Simulation summary

With GGA-PBEsol, we obtain for the (010) surface plane of ordered Al₀.₇₅Ga₀.₂₅P [Cm] (9.6 Å thick layer) a mean nearest-neighbour (NN) spacing of 2.334 Å, a z_max − z_min of the slab's atomic positions of 8.070 Å and a closest atom–atom distance of 2.292 Å.

Calculations on B2 AuMg [Pm-3m] with GGA-PBEsol yield a mean atomic volume of 17.3 Å3/atom. In experiments on it, the volume is 17.48 Å³/atom (diffraction).

Calculations on CoNiPt₂ [Pmmm] with LDA (VWN) yield a net magnetic moment μ of 0.77 μB/atom.

With r²SCAN, we obtain for a Sn-on-Ga substitution (site 2 of 3) in ordered In₀.₅Ga₀.₅N [Cm] (substitution level 1/9) a substitution energy E_sub of 1.88 eV.

With GGA-PBEsol, we obtain for a (111) thin film of zirconium (Zr) (about 10 Å thick, with hafnium in place of the outermost zirconium) a vacuum work function of 4.47 eV.

Calculations on Ga substituting for In (7-fold site) in Pt3In7 [Im-3m] (7.14% Ga) with r²SCAN yield an a of 9.467 Å, an average distance from the impurity site to the 7 nearest atoms of 2.833 Å and a volume change per atom of -1.542 %.

With vdW-DF-cx, we obtain for a neutral vacancy on the Sb sublattice (3-fold site) in SSb₂Te₂ [R3m] (vs. pure elements, 35 atoms/cell) (remark: doubtful: it includes the strain energy of another functional's geometry) a ΔE_f of 1.91 eV.

With MACE-MPA-0+D3(BJ) (machine-learned potential), we obtain for the (11-20) surface of ferroelectric LiTaO3 [R3c] (7.7 Å film) a surface energy σ of 1.59 J/m2.

With GGA-PBE, we obtain for the (010) surface plane of BiSb₃Se₂Te₄ [Cm] (4.2 Å thick layer) a surface energy σ of 0.14 J/m2.

Calculations on the (110) surface plane of zircon-type bismuth vanadate (5.2 Å thick layer) with PET-MAD-S 1.6 (machine-learned potential) yield a surface energy σ of 0.51 J/m2.

With EAM (force field), we obtain for FeCoNi [I4mm] a stiffness matrix element C44 of 109.0 GPa, a polycrystalline Poisson's ratio ν (Hill average) of 0.338, a longitudinal wave velocity of the polycrystalline aggregate of 5.181 km s⁻¹, a S-wave velocity of the polycrystalline material of 2.563 km s⁻¹ and a Debye temperature derived from elastic moduli of 382.8 K. When FeCoNi (Fm-3m) is measured, the Poisson's ratio is 0.35 (polycrystal).

Calculations on the (001) surface plane of C54 titanium disilicide (6.4 Å thick layer) with DFT-LDA yield a density of states N(E) averaged over approximately E_F ± 0.2 eV of 0.886 states/eV per atom.